Simulation summary

At the GFN1-xTB (tight binding) level, GeSi$_2$N$_4$ (Cc) ((001) plane strained biaxially by -2%) shows a volume of 10.6 Å³/atom. According to PBEsol, C15 LaIr$_2$ has a volume of 18.6 Å³/atom. Measurements on it find a volume of 18.92 Å³/atom (diffraction). According to PET-MAD-S 1.6 (machine-learned potential), IrAgCuIn (Pmmm) ((001) plane strained biaxially by -0.75%) has a volume of 15.5 Å³/atom. At the PBE+D3(BJ) level, InBi (P4/nmm) (-1.2% uniaxial strain parallel to [001]) shows a volume of 29.6 Å³/atom. Measurements on unstrained InBi (P4/nmm) find a volume of 29.88 Å³/atom (diffraction).